Computed values

Compound; Symmetry; System; Method; Remark; Result; measured
Ge₄MoSi₄WZr₂; Pmm2; 1/1 SL; PBE+SOC; -; N(E) within ~0.4 eV of E_F 0.388 states/eV per atom; -
orthorhombic S₂Si; -; -; PBE+D3(BJ); -; volume 23.7 Å3/atom; volume = 24.65 Å³/atom (diffraction)
C₂GePb₄Si; Pm; 2/2 SL; DFT-PBEsol; -; "average distance between Ge and its 4 nearest neighbours 2.677 Å; average distance between Si and its 4 nearest neighbours 2.631 Å"; -
Cs₂F₆HgPb; P4/mmm; 1/1 SL; DFT-PBE; -; heat of formation -2.26 eV per atom; -
InBiPBr; -; sheet; r2SCAN+D3(BJ); doubtful: it includes the strain energy of another functional's geometry; heat of formation -0.27 eV per atom; -
rock salt CaSe; -; -; DFT-PBE; -; electron band mass 0.37 mₑ; -
SnGeSTe; Pmc21; -; rev-vdW-DF2; doubtful: the gap is so narrow that the bands may be inverted; electron band mass 0.35 mₑ; -
HfSTe; P3m1; -; PBE+D3(BJ); -; volume 25.1 Å3/atom; -
BrCGa; -; freestanding sheet, bilayer, parallel stacking, Br over C; r2SCAN+D3(BJ); -; E_vac − E_F 5.67 eV; -
O₂Sr; I4/mmm; -; DFT (r2SCAN); -; heat of formation -2.09 eV per atom; formation enthalpy = -153.6 kcal/mol, or -2.22 eV/atom (298 K)
Bi2S3; -; sheet; PET-MAD-S 1.6+D3(BJ) (machine-learned potential); -; heat of formation -0.45 eV per atom; -
Se₂Ta; -; freestanding sheet; PBE+D3(BJ); -; "a 3.438 Å; average distance from each atom to its closest neighbor 2.602 Å; thickness between the outermost atoms 3.364 Å"; -
NW; P6₃/mmc; -; DFT-PBEsol; -; N(E) within ~0.4 eV of E_F 0.330 states/eV per atom; -
CoFeMnNi; Pmmn; 1/1 SL; DFT (r2SCAN); doubtful: it includes the strain energy of another functional's geometry; heat of formation -0.03 eV per atom; -
CoO₂; -; freestanding sheet, 2L, θ = 180°, O atop Co; DFT (LDA); -; theoretical bandgap energy 0.00 eV; -
Zn4TeSSe2; P3m1; 2 + 2 superlattice; Stillinger-Weber (force field); -; volume 23.7 Å3/atom; -
InSe₂Ta; P6̄m2; -; rSCAN; -; theoretical bandgap energy 0.00 eV; -
InSbTe₃; -; freestanding sheet, bilayer, 180° twist, Te above subsurface Te; PBE+D3(BJ); -; adhesion energy between the two layers 0.418 J m⁻²; -
FeB-type SiTi; -; -; DFT-PBEsol; doubtful: the average over energy may be far from the value at the Fermi level itself, and can even change the other way; N(E) within ~0.4 eV of E_F 0.402 states/eV per atom; -
AlN₂Y; P3m1; -; DFT-PBEsol; -; K_0 138 GPa; -
CoFe₃MnNi₃; Amm2; 1/1 SL; DFT-PBEsol; -; heat of formation 0.07 eV per atom; -
Co₂NiPtSi₄; Pmm2; 1/1 SL; PET-OMat-S (machine-learned potential); -; K_0 187 GPa; -
NbSSe; -; sheet; DFT (LDA); doubtful: it includes the strain energy of another functional's geometry; heat of formation -1.00 eV per atom; -
Al₂LaO₆Sb; P4/mmm; 2/2 SL; r2SCAN0+D4; -; theoretical bandgap energy 3.96 eV; -